crystal; symmetry; case; experiment; theory; remark; result
BaSrYAsO6; F-43m; -; -; DFT-HSE06; -; calculated minimum direct energy gap 5.742 eV
TiPtS2Se2; P-3m1; at 6 GPa; -; rVV10; -; density of states N(E) averaged over approximately E_F ± 0.2 eV 0.247 states/eV per atom
D022 VNi3; -; uniaxially strained by +1.6% along [001]; unstrained VNi3 (I4/mmm): volume 11.31 Å³/atom (diffraction); DFT-HSE06; -; volume per atom 11 Å3/atom
stannite CZGeSe; -; -; -; DFT-HSE06; doubtful: it includes the strain energy of another functional's geometry; E_f -0.5 eV atom⁻¹
Cd3PbSe4; R3m; -; -; DFT-r2SCAN; -; E_f -0.7 eV atom⁻¹
SnZr2S2Se4; C2; on the lattice of SnPt2S2Se4; -; r2SCAN+D3(BJ); doubtful: the gap is so narrow that the bands may be crossed or inverted; calculated electronic band gap 0.1 eV
Hf4RuCo; I422; -; -; DFT-PBEsol; -; volume per atom 18 Å3/atom
ZrAg5; P4/mmm; -; -; LDA (VWN); -; density of states N(E) averaged over approximately E_F ± 0.2 eV 0.479 states/eV per atom
SrTeO4; R-3m; -; -; QSGW; -; calculated electronic band gap 2.2 eV
MgYScIn; F-43m; -; -; AM05; -; volume per atom 24 Å3/atom
KSrBi; P4/nmm; -; -; r2SCAN+D4; -; volume per atom 46 Å3/atom
C5Sn3; R3m; -; -; DFT-HSE06; -; density of states N(E) averaged over approximately E_F ± 0.2 eV 0.088 states/eV per atom
AgHg2GaSe4; I-42m; -; -; SOGGA; -; E_f -0.3 eV atom⁻¹
yttrium orthoniobate; P2/c; P = 2.5 GPa; YNbO4 (C2/c) at ambient pressure: density 5.52 g/cm³; DFT-r2SCAN; -; "a-axis lattice constant 5.087 Å; lattice constant b 5.390 Å; unit-cell parameter c 5.291 Å; density ρ 5.654 g/cm^3; avg. NN distance r_NN 1.963 Å; shortest O–neighbor distance in the first coordination shell 1.855 Å"
LaAt3; Cmcm; -; -; rev-vdW-DF2; -; minimum optical phonon frequency ω_min at the Γ point (imaginary modes negative) 34.69 cm-1
Co5Ni; P4/mmm; same cell size and shape as Rh5Ni; -; DFT-PBEsol; without LO-TO splitting; highest Γ-point phonon frequency 155 cm-1